Calculations on Al1 La2 Ni1 O6 (R$\bar{3}$, no. 148) with rSCAN yield a magnetic moment of 0.1 μB/atom.

Calculations on ZrSiC2 (P63mc) with PBE yield an electron effective mass of 0.49 m_e.

Calculations on Co9 Si4 Y1 (I4/mcm, no. 140) with PBE yield a largest spin moment on one atom of 0.940 μB.

Calculations on Ga1 In1 P1 Sb1 (Pmm2, no. 25) with PBEsol yield a volume of 27 Å³/atom.

Calculations on Ge1 O6 Si2 (C222, no. 21) ((001) biaxial strain, ε = +2.4%) with CHGNet 0.3.0 (machine-learned potential) yield an energy relative to the unstrained cell of 5.215 meV/atom and a mean in-plane stress, positive in tension of 2.394 GPa.

Calculations on N1 Ta1 (I4$_{1}$md, no. 109) ((001) biaxial strain, ε = +2%) with PBEsol yield a hole mass (harmonic mean over directions) of 0.185 m_e, an energy relative to the unstrained cell of 21.87 meV/atom and a mean in-plane stress, positive in tension of 15.95 GPa.

Calculations on an ultrathin sheet of Se2 Ta1 (strained +1.2% along both in-plane axes) with PBE+SOC yield a calculated band gap of 0.0 eV.

With PET-MAD-S 1.6 (machine-learned potential), we obtain for Ga1 In3 P1 Sb3 (Pmm2, no. 25) a volume of 31 Å³/atom.

With GW (G0W0 from PBE), we obtain for F1 Rb1 (Fm$\bar{3}$m, no. 225) (at the lattice parameters of CsF) a calculated band gap of 8.1 eV. In experiments on unstrained F1 Rb1 (rock salt, Fm-3m), the band gap is 10.3 eV (mostly low-temperature values).

Calculations on GaAl2Bi3 (P3m1) with PBE (remark: doubtful: it includes the strain energy of another functional's geometry) yield a formation energy of 0.0 eV/atom.

Calculations on Co3 Fe1 Mn1 Ni3 (P$\bar{4}$m2, no. 115) (at 6 GPa) with MACE-MPA-0 (machine-learned potential) yield a volume of 11 Å³/atom.

Calculations on fcc Pt with PET-OMat-S (machine-learned potential) yield a volume of 16 Å³/atom. When Pt (Fm-3m) is measured, the volume is 15.08 Å³/atom (diffraction).

Calculations on Al3 As2 Ga1 Sb2 (Pmm2, no. 25) with PBE yield a calculated smallest direct gap of 0.551 eV.

With r2SCAN+rVV10, we obtain for Gd1 Ge2 Ru2 (I4/mmm, no. 139) ((001) biaxial strain, ε = -0.5%) a density of states within about 0.2 eV of the Fermi level of 0.529 states/eV per atom, a spin polarisation near the Fermi level of -4.42 % and a largest spin moment on one atom of 6.832 μB.

Calculations on NbVW2 (Cm) with WC yield a density of states within about 0.4 eV of the Fermi level of 0.787 states/eV per atom.

Calculations on Ge1 La1 (Cmcm, no. 63) with MACE-MPA-0 (machine-learned potential) yield a volume of 29 Å³/atom.